DFT results

[r2SCAN] Pb2MgS2Se (P-3m1), on the lattice of Pb2CdS2Se: calculated smallest valence-to-conduction band gap at the same k-point = 1.188 eV
[r2SCAN] scandium telluride Sc2Te (P-3m1): mean atomic volume = 26.5 Å³ per atom
[PBEsol] Al2CuSeTe3 (P1): mean atomic volume = 26.9 Å³ per atom
[SCAN] ordered Sn0.5Si0.5O2 (Cmmm), +2% [001] uniaxial strain: strain-induced change in total energy = 5.040 meV/atom, uniaxial stress σ (positive in tension) = 7.650 GPa
[PBEsol] RbLi2BiBr3Cl3 (P1): Voigt–Reuss–Hill shear modulus = 6.42 GPa, modulus of elasticity (Hill average) = 16.59 GPa, max. Γ phonon freq. (computed cell) = 282.1 1/cm, enthalpy of mixing ΔH_mix from the R-3 end members RbLi2BiCl6 and RbLi2BiBr6 = -0.050 meV/atom, Poisson's ratio νH in the Hill approximation = 0.291, polycrystalline longitudinal elastic wave velocity vl = 2.509 km s⁻¹
[optB88-vdW] Ti-Ir-Pt-Ni compound TiIrPtNi (Pmmm): ΔHf = -0.72 eV per atom
[r2SCAN50] copper cadmium titanium sulfide Cu2CdTiS4 (I-42m), -0.5% [100] uniaxial strain: calculated smallest valence-to-conduction band gap at the same k-point = 4.821 eV
[PBEsol] titanium copper aluminum nitride Ti4CuAlN2 (P-6m2): lowest ω_opt(Γ) (< 0 if imaginary) = 75.07 1/cm, ρab (phonon-limited, 300 K) = 42.46 μΩ·cm, phonon-limited resistivity along the c axis at 300 K = 75.91 μΩ·cm, electron-phonon coupling constant λ = 0.503, mean free path of electrons at 300 K = 3.728 nm
[r2SCAN] ordered Mg0.75Zn0.25Se0.25Te0.75 (Pm): lowest ω_opt(Γ) (< 0 if imaginary) = 41.94 1/cm
[PBEsol] ordered SnS0.2Se0.6Te0.2 (I4mm): lowest ω_opt(Γ) (< 0 if imaginary) = -61.82 1/cm
[B1WC] manganese cadmium telluride MnCdTe2 (P-4m2): calculated band gap Eg = 1.52 eV [observed: MnCdTe2 (alloy, F-43m): band gap = 2.2 eV (293 K, optical absorption edge)]
[PBEsol] zinc nickel vanadium oxide ZnNi2V2O8 (Cmce): Poisson's ratio νH in the Hill approximation = 0.307, polycrystalline longitudinal elastic wave velocity vl = 6.641 km s⁻¹, transverse acoustic velocity vT in polycrystalline form = 3.507 km s⁻¹, Debye characteristic temperature from elastic data = 532.7 K
[r2SCAN+rVV10] ordered Sr0.5Ca0.5Sb2 (P-1), biaxial ε∥ = +0.5%, (001) plane: mean atomic volume = 30.5 Å³ per atom
[N12] gold silver chloride AuAgCl6 (R-3) (remark: without LO-TO splitting): ω_max(Γ) = 296 1/cm
[r2SCAN] Ba-Ni-Li compound Ba2NiLi (R3m): near-Fermi-level density of states (DOS, window half-width ≈ 0.2 eV) = 0.994 states/eV per atom, average electron speed at the Fermi level = 2.658 10⁵ m/s
[PET-OMat-S (machine-learned potential)] zinc titanium nitride (I-42d), biaxial ε∥ = +4.5%, (001) plane: strain-induced change in total energy = 22.40 meV/atom, average in-plane normal stress (+ tensile, − compressive) = 6.232 GPa
[r2SCAN+D3(BJ)-ATM] TaScCaBaO6 (F-43m): average electron effective mass = 0.58 m₀
[r2SCAN] silver tin antimonide AgSnSb (F-43m): bulk modulus K = 63 GPa
[MACE-MPA-0 (machine-learned potential)] Sr-Cd-Ga compound SrCd3Ga (I4mm): mean atomic volume = 26.0 Å³ per atom
[r2SCAN] Ga2Al2BSb5 (R3m): ΔHf = -0.03 eV per atom
[HSE06] Cu2ScAlO2Te2 (P4mm): mean atomic volume = 16.1 Å³ per atom
[PET-OMat-S (machine-learned potential)] ordered AgBr0.75I0.25 (I-42m): ΔHf = -0.45 eV per atom
[PET-MAD-S 1.6 (machine-learned potential)] Ru-Cu-In compound RuCuIn (P4/nmm): bulk modulus K = 139 GPa
[PBEsol] ordered AlP0.25As0.25Sb0.5 (R3m) (remark: without LO-TO splitting): ω_max(Γ) = 415 1/cm
[PET-OMAD-S+D3(BJ) (machine-learned potential)] SnBrI3 (P21): Voigt–Reuss–Hill shear modulus = 5.45 GPa, modulus of elasticity (Hill average) = 13.77 GPa, Poisson's ratio νH in the Hill approximation = 0.262
[DD-PBE0+SOC] barium trisulfide (Aea2), -1.2% [010] uniaxial strain: calculated band gap Eg = 2.65 eV [observed: BaS3 (P-421m): band gap = 2.51 eV (nanostructure, diffuse reflectance)]
[r2SCAN] Ta-Pd compound TaPd5 (Cmmm), biaxial ε∥ = +0.8%, (010) plane: mean atomic volume = 15.3 Å³ per atom
[LDA] Cs2Rb2TlBr5 (C2): max. Γ phonon freq. (computed cell) = 115.5 1/cm
[HISS] ordered K1.5Rb0.5AuSb (Pm): calculated band gap Eg = 1.56 eV
[PBEsol] ordered Mg0.75Cd0.25O (R-3m): lowest ω_opt(Γ) (< 0 if imaginary) = 107.0 1/cm, average high-frequency dielectric constant = 3.912, directionally averaged long-wavelength refractive index = 1.978, optical birefringence (extraordinary minus ordinary) = 0.012
[r2SCAN] zirconium disulfide (Fd-3m): bulk modulus K = 44 GPa [observed: ZrS2 (P-3m1): bulk modulus = 32.7 GPa (powder, synchrotron XRD without pressure medium)]
[PBEsol] potassium lithium lanthanum phosphide KLi2LaP2 (P-3m1): Debye characteristic temperature from elastic data = 350.2 K